{"compound": "Sn3GeSe4", "space_group": "P4/mmm, no. 123", "method": "r2SCAN", "a [Å]": 4.198, "unit-cell parameter c [Å]": 11.81, "ρ_calc [g/cm^3]": 5.941, "avg. NN distance rNN [Å]": 2.892}
{"compound": "RuCo", "space_group": "R-3m", "system": "on the lattice of RuIr", "method": "r2SCAN", "calculated E_gap [eV]": 0.00}
{"compound": "AuGa2", "space_group": "P-3m1", "method": "AM05", "calculated E_gap [eV]": 0.00, "observed": "AuGa2 (CaF2 type, Fm-3m): band gap 0 eV (a metal, no gap)"}
{"compound": "CrFeNi2", "space_group": "Pmmm, no. 47", "system": "-0.8% biaxial strain in the (001) plane", "method": "PBE", "net magnetization [Bohr magnetons per atom]": 0.00}
{"compound": "cubic dipotassium hexachlororhenate", "method": "HSE06@PBE", "remark": "not the ground state", "net magnetization [Bohr magnetons per atom]": 0.33}
{"compound": "LaBiAl2O6", "space_group": "P42/mcm, no. 132", "system": "at 16 GPa", "method": "PBEsol", "volume change [%]": -6.746}
{"compound": "K2SbNbO6", "space_group": "Pmm2, no. 25", "system": "-3% biaxial strain in the (100) plane", "method": "PET-OMat-S (machine-learned potential)", "strain energy [meV/atom]": 26.92, "⟨σ∥⟩ (tension positive) [GPa]": -11.97}
{"compound": "rock-salt zinc monoxide", "method": "vdW-DF-C09", "cell volume per atom [A^3/atom]": 9.6, "observed": "ZnO (P63mc): volume 11.80 Å³/atom (diffraction)"}
{"compound": "gallium monosulfide (GaS)", "system": "two-dimensional structure", "method": "HSE06@PBE", "ionization potential [eV]": 6.77}
{"compound": "CaZnSeTe", "space_group": "R3m, no. 160", "method": "PBEsol", "remark": "without LO-TO splitting", "highest optical phonon frequency at Γ [1/cm]": 226}
{"compound": "Cd2Zn3O5", "space_group": "R3m, no. 160", "method": "PBEsol", "formation energy per atom [eV/atom]": -1.25}
{"compound": "antifluorite Mg2Sn", "space_group": "Fm-3m", "system": "at 1.5 GPa", "method": "r2SCAN", "cell volume per atom [A^3/atom]": 24.9, "observed": "Mg2Sn (Fm-3m) at ambient pressure: volume 25.73 Å³/atom (diffraction)"}
{"compound": "V4O3F9", "space_group": "C2, no. 5", "method": "r2SCAN", "net magnetization [Bohr magnetons per atom]": 0.31}
{"compound": "Al2NP", "space_group": "P3m1, no. 156", "method": "LDA", "remark": "without LO-TO splitting", "highest optical phonon frequency at Γ [1/cm]": 652}
{"compound": "Au3AsSe3", "space_group": "R3c, no. 161", "method": "r2SCAN", "calculated E_gap [eV]": 1.34}
{"compound": "cubic perovskite lead metastannate", "system": "at 6 GPa", "method": "HSE06@PBE", "calculated E_gap [eV]": 3.45, "observed": "PbSnO3 (Fd-3m) at ambient pressure: band gap 2.8 eV (powder, UV-vis diffuse reflectance)"}